Calculated properties

La2YLuO6 (P3m1) / HSE06@PBE / calculated band gap 6.04 eV
Si<sub>3</sub>C (P3m1), (11-20) face, slab thickness = 6.7 Å / GGA-PBEsol (remark: doubtful: the gap is so narrow that the bands may be crossed or inverted) / calculated band gap 0.14 eV
InGaS<sub>2</sub> (R3m), free-standing 2D crystal, 1L nanosheet / PBE+D4 / calculated band gap 2.02 eV
MgCdZnS2O (Cmc21) / HSE06@PBE / calculated band gap 2.06 eV
GaAl<sub>2</sub>Sb<sub>3</sub> (Imm2) / HSE06@PBE / calculated band gap 1.26 eV
SrFe<sub>2</sub>As<sub>2</sub> (Sr-122) (I4/mmm), (100) face, slab thickness = 6.0 Å / GGA-PBE / calculated band gap 0.00 eV
ScIn<sub>2</sub>Ga<sub>3</sub>Al<sub>6</sub>P<sub>12</sub> (P1) / r²SCAN / calculated band gap 1.89 eV
WS<sub>2</sub> (tungsten disulfide) (P6<sub>3</sub>/mmc) / rev-vdW-DF2 / calculated band gap 0.85 eV [measured: band gap 1.3 eV (2H, bulk)]
Ni<sub>2</sub>InSn (Fm-3m), (110) face, slab thickness = 4.5 Å / vdW-DF-C09 / calculated band gap 0.00 eV
Zn<sub>2</sub>STe (R3m), (11-20) face, slab thickness = 8.1 Å / GGA-PBE / calculated band gap 1.91 eV [measured: bulk ZnS0.5Te0.5 (alloy): band gap 2.36 eV]
C40 tantalum disilicide, (0001) face, slab thickness = 10.9 Å / GGA-PBEsol / calculated band gap 0.00 eV [measured: bulk TaSi2 (P6222): band gap 0 eV (a metal, no gap)]
alpha-aluminum arsenate / GGA-PBEsol / calculated band gap 3.93 eV
GaAl2AsSb2 (P3m1), (11-20) surface, 6.4 Å film / HSE06@PBE / calculated band gap 0.71 eV
SnPtSe<sub>4</sub> (C2/m), free-standing 2D crystal, 2-layer slab / HSE / calculated band gap 1.26 eV
α-germanium telluride, (11-20) face, slab thickness = 6.2 Å / GGA-PBE / calculated band gap 0.49 eV [measured: bulk GeTe (R3m): optical gap 0.8 eV (crystalline, approximate absorption edge, probably Burstein-shifted above the true gap)]
NiAs-type ScTe (P63/mmc), (10-10) surface, 14.0 Å film / GGA-PBE / calculated band gap 0.00 eV
SnGeSb<sub>4</sub>Te<sub>8</sub> (P2/m) / HSE06@PBE (remark: doubtful: the step to a band edge, which was taken from another method's bands, may not hold here) / calculated band gap 0.42 eV
HfSeTe (P3m1) / rSCAN / calculated band gap 0.00 eV
HfZnO<sub>3</sub> (R32) / GGA-PBE / calculated band gap 3.32 eV
elpasolite Cs<sub>2</sub>KScCl<sub>6</sub>, (110) face, slab thickness = 11.7 Å / DFT-LDA / calculated band gap 3.52 eV
orthorhombic Cu2GeSe3 (Imm2), (010) surface, 11.9 Å film / r²SCAN / calculated band gap 0.00 eV [measured: bulk Cu2GeSe3 (Imm2): band gap 0.78 eV (direct)]
InGa<sub>2</sub>AlS<sub>6</sub> (Cm) / revPBE+D3(BJ) / calculated band gap 1.11 eV
diamond cubic Si (Fd-3m), (110) surface, 13.6 Å film, hydrogen-capped / r²SCAN / calculated band gap 1.15 eV [measured: bulk Si (diamond cubic, Fd-3m): band gap 1.1 eV]
SrPbHfTiO<sub>6</sub> (I-4) / GGA-PBEsol / calculated band gap 2.42 eV